DFT results

1. La4Mg3Ni (P4/mmm, tetragonal): r2SCAN meta-GGA mean atomic volume 28.9 Å^3/atom
2. ScHfRu (Amm2, orthorhombic): r2SCAN meta-GGA mean atomic volume 18.8 Å^3/atom
3. NaCuHfSeS2 (Cmcm, orthorhombic): r2SCAN meta-GGA mean atomic volume 20.4 Å^3/atom
4. ZrRh4Zn3 (P4/mmm, tetragonal): r2SCAN meta-GGA mean atomic volume 14.3 Å^3/atom
5. Sr3AcV2O8 (C2): r2SCAN+U mean atomic volume 13.6 Å^3/atom
6. BaSrPdPt (Amm2, orthorhombic): r2SCAN meta-GGA mean atomic volume 28.3 Å^3/atom
7. SrYAgSe3 (Cmcm, orthorhombic): r2SCAN+rVV10 mean atomic volume 25.3 Å^3/atom
8. CaUSi2O7 (C2): r2SCAN+U mean atomic volume 13.5 Å^3/atom
9. FeIr2Al4 (R-3m, rhombohedral): r2SCAN meta-GGA mean atomic volume 14.6 Å^3/atom
10. KSF5 (Cc, monoclinic): r2SCAN meta-GGA mean atomic volume 15.4 Å^3/atom
11. LaMgGeH (P4/nmm, tetragonal): r2SCAN meta-GGA mean atomic volume 19.0 Å^3/atom
12. Ag3Sc3AlS8 (R-3m): r2SCAN meta-GGA mean atomic volume 19.9 Å^3/atom
13. MgRh3C (Pm-3m, cubic): r2SCAN meta-GGA mean atomic volume 13.1 Å^3/atom
14. La3Rh3Te4 (I-43d, cubic): r2SCAN meta-GGA mean atomic volume 24.8 Å^3/atom
15. Mn2PdPt (I4/mmm, tetragonal): r2SCAN meta-GGA mean atomic volume 14.7 Å^3/atom
16. ordered Rb0.25K0.75I (P2/c, monoclinic): r2SCAN+rVV10 mean atomic volume 44.4 Å^3/atom
17. KCaMnBr5 (C2/c): r2SCAN+U+rVV10 mean atomic volume 33.8 Å^3/atom
18. C10H8Br2CdCl2N2 (P21/c, monoclinic): r2SCAN+rVV10 mean atomic volume 13.2 Å^3/atom
19. ReBe2 (P63/mmc, hexagonal): r2SCAN meta-GGA mean atomic volume 9.7 Å^3/atom
20. Rh4PtZn2Ga (P4/mmm, tetragonal): r2SCAN meta-GGA mean atomic volume 13.8 Å^3/atom
21. CaMg3Rh (P21/m): r2SCAN meta-GGA mean atomic volume 22.8 Å^3/atom
22. C12H18Cl2N2O2 (P-1): r2SCAN+rVV10 mean atomic volume 9.3 Å^3/atom [measured: volume 9.98 Å³/atom (298 K, diffraction)]
23. Na3Pb2PaTe6 (C2/m): r2SCAN+rVV10 mean atomic volume 32.7 Å^3/atom
24. Sr3Pd3Au (C2/m, monoclinic): r2SCAN meta-GGA mean atomic volume 26.3 Å^3/atom